{"compound": "TaPt12Sn3", "space_group": "R-3m", "method": "r2SCAN meta-GGA", "bulk modulus [GPa]": 231}
{"compound": "Ti2AlC MAX phase", "space_group": "P63/mmc", "system": "neutral Al vacancy", "method": "r2SCAN meta-GGA", "change of the net moment by a vacancy [μB]": 0.00}
{"compound": "ZrNb6Al5", "space_group": "P6/mmm", "system": "(21-30) surface", "method": "r2SCAN meta-GGA", "surface energy [J/m²]": 2.1}
{"compound": "AlRu3La2", "space_group": "R-3m", "method": "revTPSS", "energy of formation [eV per atom]": -0.2}
{"compound": "WMgCa5O6F6", "space_group": "P1", "method": "r2SCAN meta-GGA", "shear modulus [GPa]": 47, "Young's modulus [GPa]": 120}
{"compound": "SiC", "space_group": "P3m1", "lab value": "SiC (R3m): volume 10.35 Å³/atom (diffraction)", "method": "r2SCAN meta-GGA", "volume [Å³ per atom]": 10}
{"compound": "AlCd2NaO4", "space_group": "Pmn2_1", "method": "r2SCAN meta-GGA", "energy of formation [eV per atom]": -2.0}
{"compound": "Co2SrO4", "space_group": "P2_1/m", "method": "r2SCAN+U", "energy of formation [eV per atom]": -1.8}